Simulation summary

| Crystal | Symmetry | Case | Functional | Remark | Result | experimental value |
|---|---|---|---|---|---|---|
| rock-salt InN | - | in the ZrN lattice | DFT-PBEsol | without LO-TO splitting | top zone-centre optical mode 350 cm-1 | InN (F-43m): highest zone-centre phonon = 457 cm⁻¹ (film, Raman scattering) |
| Ca$_2$CoWS$_6$ | Fm-3m, no. 225 | under 8 GPa | DFT-PBE | - | largest single-site spin moment (m$_{max}$) 0.736 μB | - |